PET-MAD-S 1.6 (machine-learned potential) run on SnWO5 in Pm, P = 12 GPa finished: V/N = 12.2 Å3/atom
PBE+U run on EuMn6Fe6B6 in R-3m finished: net magnetization = 0.71 μ_B/atom
PET-OMAD-S (machine-learned potential) run on Ba2ZrTiO6 in P4mm, (110)-plane biaxial strain: -3% finished: min. optical phonon freq. at Γ (imag. as negative) = -50.51 cm^-1
PBEsol run on Sr2LaRuO6 in R-3 (remark: not the ground state; doubtful) finished: mean distance d_avg of the 9 nearest atoms from the Sr site = 2.800 angstrom
MACE-MPA-0 (machine-learned potential) run on WGa2 in P63/mmc finished: G_H = 30.94 GPa, VRH Young's modulus = 86.17 GPa, elastic stiffness constant C11 = 140.7 GPa, elastic stiffness constant C12 = 120.5 GPa, elastic stiffness constant C13 = 126.7 GPa, elastic stiffness constant C33 = 202.1 GPa
PET-OMAD-S (machine-learned potential) run on ScAgSTe in Pmm2 finished: K_0 = 53 GPa
PET-OMat-S (machine-learned potential) run on Sb4N5 in I4/m (remark: without LO-TO splitting) finished: highest Γ-point phonon frequency = 411 cm^-1
r2SCAN run on InAlPAs in Pmm2 finished: V/N = 24.2 Å3/atom
PBE run on Pb5SSeTe3 in I4mm, -0.8% [001] uniaxial strain finished: average strain perpendicular to the loading direction = 0.067 %
PBE+D3(BJ) run on PbSnBi2 in R3m finished: formation energy from the elements = 0.25 eV/atom
PBEsol run on HfGeSi2O8 in I-4m2 finished: computed band gap = 1.61 eV
PBE run on CaY in Pm-3m, -2% [110] uniaxial strain finished: DOS near E_F (about ±0.2 eV) = 1.698 states/eV per atom, ⟨v_F⟩ = 2.273 10⁵ m/s, elastic strain energy = 1.019 meV atom⁻¹, applied uniaxial stress (σ > 0 for tension) = -0.500 GPa
HSE06@PBE run on InSbSe3 in R3m finished: computed band gap = 0.47 eV; vs experiment: InSbSe3 (α, orthorhombic): band gap = 1.1 eV
PBE run on Ta2O5 in Pbam finished: computed lowest direct bandgap = 2.949 eV; vs experiment: Ta2O5 (Amm2): band gap = 4.0 eV (powder, diffuse reflectance)
LDA run on VSn2S5Se in P3m1 finished: DOS near E_F (about ±0.2 eV) = 0.251 states/eV per atom, near-E_F spin polarization = 89.01 %, largest atomic spin magnetic moment = 1.078 Bohr magnetons
GLLB-SC run on ScInGaAlO6 in R3, (0001)-plane biaxial strain: -1.5% finished: computed band gap = 5.60 eV
PBEsol run on Pb2ZrTiO6 in Pmm2, (001)-plane biaxial strain: +0.8% finished: computed lowest direct bandgap = 2.289 eV
PBEsol run on HfZr in P-6m2, (0001)-plane biaxial strain: +2% finished: (0001) out-of-plane strain = -1.475 %
PBE+D3(BJ) run on CdZnSe2 in P3m1, +1.5% uniaxial strain along [0001] finished: electron effective mass = 0.07 m0
PBE run on Mg4ZnS5 in C2/m (remark: without LO-TO splitting) finished: highest Γ-point phonon frequency = 312 cm^-1
r2SCAN+rVV10 run on CsCl-type TlI finished: V/N = 36.9 Å3/atom; vs experiment: volume = 36.99 Å³/atom (diffraction)
PBE run on Ca2HfSnO6 in P4/mmm (remark: doubtful: it includes the strain energy of another functional's geometry) finished: formation energy from the elements = -2.62 eV/atom
PBEsol run on VMnAl2B2 in Amm2, (001)-plane biaxial strain: +2% finished: DOS near E_F (about ±0.2 eV) = 0.411 states/eV per atom, near-E_F spin polarization = 20.34 %, largest atomic spin magnetic moment = 1.070 Bohr magnetons, elastic strain energy = 7.744 meV atom⁻¹, half-trace of the in-plane stress tensor (compression negative) = 5.904 GPa
PBE+D3 run on InAlAsBi in Pmm2 finished: K_0 = 47 GPa